- CaRbF3 (space group Pnma, no. 62): HSE06 hybrid DFT computed least direct gap 8.80 eV [experiment: CaRbF3 (Pm-3m): band gap = 10.9 eV]
- KI3 (space group Pnma): HSE06 hybrid DFT computed least direct gap 2.71 eV
- MoYN3 (space group C2/c, no. 15): HSE06 hybrid DFT computed least direct gap 3.20 eV
- CdHgO2 (space group C2/m, no. 12): HSE06 hybrid DFT computed least direct gap 1.99 eV, computed band gap with spin-orbit coupling 2.00 eV